DFT results

At the r2SCAN+rVV10 level, PbHfCSn (Pmm2) (on the lattice of PbVCSn) shows a density of states within about 0.2 eV of the Fermi level of 0.465 states/eV per atom.

According to DFT-PBE, FeNbO4 (F222) has a lattice constant a of 5.465 Å, a lattice constant b of 5.466 Å, a lattice constant c of 10.08 Å, a density of 4.691 g/cm³ and a mean distance to the nearest neighbour of 1.983 Å.

According to DFT (LDA), ScSi₂VO₈ (I4̄m2, #119) has an electron effective mass of 2.18 m_e.

According to Stillinger-Weber (force field), zinc-blende ZnSe (F-43m) has a shear modulus (Hill average) of 26.92 GPa, a Young's modulus (Hill average) of 70.61 GPa, an elastic constant C11 of 92.64 GPa, an elastic constant C12 of 47.45 GPa, an elastic constant C44 of 30.25 GPa and a Poisson's ratio (Hill average) of 0.312. As measured, it has a shear modulus of 29.1 GPa, a Young's modulus of 71 GPa (298 K, Irtran 4), a C11 of 82.6 GPa (298 K), a C12 of 50.6 GPa (298 K), a C44 of 40.6 GPa (295 K, ultrasonic pulse echo) and a Poisson's ratio of 0.298 (isotropic average of measured elastic constants).

At the PBE+U level, Pt₂PdMnO₆ (Cmmm, #65) shows a magnetic moment of 0.0 μB/atom.

According to PBE+U, NaFe4V3O12 (P-1) has a formation energy of -2.0 eV/atom.

According to PET-OMat-S+D3(BJ) (machine-learned potential), ordered In₀.₅Ga₀.₅Te (P6̄m2, #187) has a formation energy of -0.3 eV/atom.

According to DFT-PBE, ordered Zr₀.₇₅Ti₀.₂₅N (Pmmm, #47) (biaxially strained by -1.6% in the (010) plane) has a longest distance from Zr to its first shell of neighbours of 2.282 Å and a strain normal to the (010) plane of 0.738 %.

At the DFT-PBEsol level, WSi₂ (tungsten disilicide) (Fm3̄m, #225) (remark: doubtful) shows a density of states at the Fermi level of 0.725 states/eV per atom.

At the DFT-r2SCAN level, MgGe₂TeO₆ (Fm3̄m, #225) shows an electron effective mass of 0.34 m_e.

According to DFT (LDA), AsI₃ (arsenic triiodide) (R3̄, #148) has a calculated smallest direct gap of 2.098 eV.

According to mBJ, SrAl2ZrO6 (I-42m) (at 5 GPa) has a hole mass (harmonic mean over directions) of 1.143 m_e.

At the DFT-PBEsol level, Sn₅Si (P3m1, #156) shows a volume of 32 Å³/atom.

According to DFT-PBE, AlInO₃ (C2/m, #12) has a lattice constant a of 11.31 Å, a lattice constant b of 3.092 Å, a lattice constant c of 6.662 Å, a density of 5.592 g/cm³, a mean distance to the nearest neighbour of 1.945 Å and a β of the conventional cell of 104.7 °.

According to Stillinger-Weber (force field), ordered Zn₀.₂₅Cd₀.₇₅Te (P4̄3m, #215) has a bulk modulus of 45 GPa.

At the DFT-PBEsol level, TiSiO4 (P321) shows an electron effective mass of 2.11 m_e.